{"compound": "CaMgZn2Ga", "space_group": "I-4m2", "method": "r²SCAN", "formation energy [eV per atom]": -0.29}
{"compound": "cubic perovskite BaMoO3", "space_group": "Pm-3m", "system": "-3% strain applied along the [111] axis", "method": "PET-OMAD-S (machine-learned potential)", "lowest zone-centre optic mode frequency (negative when imaginary) [1/cm]": 130.7}
{"compound": "HfZn3", "space_group": "Pm-3m", "method": "LDA", "remark": "without LO-TO splitting", "ω_max(Γ) [1/cm]": 200}
{"compound": "NaGaAs", "space_group": "C2/m", "system": "-2% biaxial strain in the (001) plane", "method": "r²SCAN", "lowest zone-centre optic mode frequency (negative when imaginary) [1/cm]": 81.76}
{"compound": "Pt3Au2", "space_group": "R-3m", "method": "MACE-MPA-0 (machine-learned potential)", "formation energy [eV per atom]": 0.04}
{"compound": "antiperovskite Co4N", "method": "LDA", "magnetization M [μ_B/atom]": 1.20}
{"compound": "tetragonal Y4Au3Li", "space_group": "P4/mmm", "system": "ε_biax = +2.4% in the (001) plane", "method": "r2SCAN+SOC", "atomic volume [Å^3/atom]": 24.3}
{"compound": "AlB2-type HfB2", "space_group": "P6/mmm", "method": "HSEsol+SOC", "atomic volume [Å^3/atom]": 9.7, "lab value": "volume = 9.90 Å³/atom (diffraction)"}
{"compound": "tetragonal Zn3In", "space_group": "I4/mmm", "method": "PBEsol", "lowest zone-centre optic mode frequency (negative when imaginary) [1/cm]": 33.33}
{"compound": "monoclinic ordered HfS1.5Se0.5", "space_group": "C2/m", "method": "r2SCAN+D3(BJ)", "atomic volume [Å^3/atom]": 23.7}
{"compound": "Y3Ag3ZrTe8", "space_group": "R-3m", "method": "HSE06", "remark": "doubtful: it includes the strain energy of another functional's geometry", "formation energy [eV per atom]": -1.05}
{"compound": "tetragonal ZnInAlS4", "space_group": "I-4", "system": "ε_biax = -3% in the (100) plane", "method": "PBEsol", "atomic volume [Å^3/atom]": 21.4}
{"compound": "Ti2Ni5Pd", "space_group": "C222", "method": "EAM (force field)", "K0 [GPa]": 127}
{"compound": "trigonal ordered Cs0.5Rb0.5ZnBi", "space_group": "P-3m1", "method": "PBEsol", "atomic volume [Å^3/atom]": 36.7}
{"compound": "rhombohedral Sr2AuP", "space_group": "R3m", "system": "with the lattice vectors of Ba2AuP", "method": "evGW0@r2SCAN", "theoretical Eg^dir [eV]": 1.613}
{"compound": "rhombohedral ordered Sc0.4In0.2Al0.4N", "space_group": "R-3m", "system": "ε_biax = -3.6% in the (0001) plane", "method": "r²SCAN", "atomic volume [Å^3/atom]": 9.8}
{"compound": "cubic Ta2WCo", "space_group": "Fm-3m", "method": "r2SCAN+SOC", "magnetization M [μ_B/atom]": 0.28}
{"compound": "cubic C", "space_group": "Fd-3m", "system": "-1.2% strain applied along the [111] axis", "method": "HSE06+BSE", "n(589 nm) with excitonic effects": 2.512, "lab value": "unstrained C (diamond, Fd-3m): refractive index = 2.4195 (at 589 nm)"}
{"compound": "tetragonal Rb2CaCl4", "space_group": "I4/mmm", "method": "vdW-DF-cx", "K0 [GPa]": 24}
{"compound": "monoclinic MgNb2O6", "space_group": "C2/m", "method": "HLE16", "relative permittivity εr (electronic contribution, averaged over directions)": 4.085, "n∞ (orientational average)": 2.021}
{"compound": "cubic ZnPtAs", "space_group": "F-43m", "system": "with the lattice vectors of MgPtAs", "method": "HSE06", "theoretical band gap Eg [eV]": 0.00}
{"compound": "orthorhombic SrYAgSe3", "space_group": "Cmcm", "method": "HSE12+SOC", "atomic volume [Å^3/atom]": 25.7}
{"compound": "orthorhombic Y6Zn3AlGa2", "space_group": "Immm", "system": "+2.4% strain applied along the [001] axis", "method": "r²SCAN", "N(E) within ~0.4 eV of EF [states/eV per atom]": 0.567, "E_strained − E_unstrained [meV/atom]": 4.439, "uniaxial normal stress (compression negative) [GPa]": 2.608}
{"compound": "spinel ZnGa2O4", "space_group": "Fd-3m", "system": "at p = 6 GPa", "method": "PET-MAD-S 1.6 (machine-learned potential)", "atomic volume [Å^3/atom]": 10.0}
{"compound": "BaSrHf2O6", "space_group": "R3", "system": "+0.75% shear strain between [0001] and [11-20]", "method": "DD-RSH-CAM", "theoretical Eg^dir [eV]": 7.605}
{"compound": "SbSBr", "space_group": "P3m1", "method": "r2SCAN+D3(BJ)", "atomic volume [Å^3/atom]": 28.1, "lab value": "SbSBr (Pnma): volume = 26.18 Å³/atom (diffraction)"}
{"compound": "rhombohedral NbBS", "space_group": "R-3m", "method": "LDA", "N(E) within ~0.2 eV of EF [states/eV per atom]": 0.211}
{"compound": "tetragonal Sr2Ca2SbBiO", "space_group": "I4mm", "system": "+2% strain applied along the [001] axis", "method": "PBEsol", "remark": "doubtful: two programs disagree under PBEsol", "static dielectric constant": 23.0}
{"compound": "rhombohedral Mn2BiS", "space_group": "R-3m", "method": "PBEsol", "longitudinal sound velocity vl (polycrystalline) [km s⁻¹]": 3.716, "polycrystalline transverse sound velocity [km s⁻¹]": 2.098, "Debye temperature (elastic) [K]": 268.3}
{"compound": "tetragonal Y2LiSn", "space_group": "P4/mmm", "method": "LDA (VWN)", "N(E) within ~0.2 eV of EF [states/eV per atom]": 0.838, "average vF [10⁵ m/s]": 3.032}
{"compound": "rhombohedral Sn7S5Se2", "space_group": "R-3m", "method": "PET-OMAD-S (machine-learned potential)", "lowest zone-centre optic mode frequency (negative when imaginary) [1/cm]": 26.47}
{"compound": "Y4AsP2Se", "space_group": "P2/m", "system": "+1.5% biaxial strain in the (001) plane", "method": "HSE06", "N(E) within ~0.2 eV of EF [states/eV per atom]": 0.201, "E_strained − E_unstrained [meV/atom]": 5.282, "mean in-plane stress (negative in compression) [GPa]": 2.394}